First-principles data

1. lithium borohydride (space group Pnma): HSE06 formation enthalpy -0.36 eV atom⁻¹ [experiment: formation enthalpy = -190.8 kJ/mol, or -0.3296 eV/atom (298 K)]
2. molybdenum tribromide (space group Pmmn): PBE Mo spin moment 1.61 μB
3. ruthenium diselenide (space group Pa-3): r²SCAN+D4 cell volume per atom 17.6 Å3/atom [experiment: volume = 17.41 Å³/atom (diffraction)]
4. Bi3O4Cl (space group C2/c): RPBE cell volume per atom 21.6 Å3/atom [experiment: volume = 18.66 Å³/atom (293 K, diffraction)]
5. Cl3 Hg1 Tl1 (space group Pnma): r²SCAN+rVV10 cell volume per atom 26.8 Å3/atom
6. galaxite (manganese aluminate): HSE06 c33 275 GPa, c44 114 GPa, c66 114 GPa [experiment: C44 = 124.9 GPa (single crystal, Brillouin scattering)]
7. K4Nb2S11 (space group Pca21): r²SCAN+D4 computed smallest direct gap 1.65 eV
8. scacchite (manganese(II) chloride): BLYP (remark: it relaxed far from the starting structure) length of lattice vector a 3.786 Å, c-axis length 31.288 Å [experiment: a = 3.68 Å]
9. rutile-type nickel fluoride: vdW-DF2 Ni spin moment 1.63 μB [experiment: ordered moment = 2 μB (tetragonal, for Ni, 23 K)]
10. iron pyroborate (space group P-1): r2SCAN cell volume per atom 10.0 Å3/atom
11. scheelite-type BaMoO4 (space group I41/a): HSEsol bulk modulus 66 GPa [experiment: bulk modulus = 56 GPa (scheelite, high-pressure synchrotron powder X-ray diffraction)]
12. Cs2 In2 O16 Te6 (space group P-1): vdW-DF-cx cell volume per atom 17.8 Å3/atom [experiment: volume = 17.95 Å³/atom (298 K, diffraction)]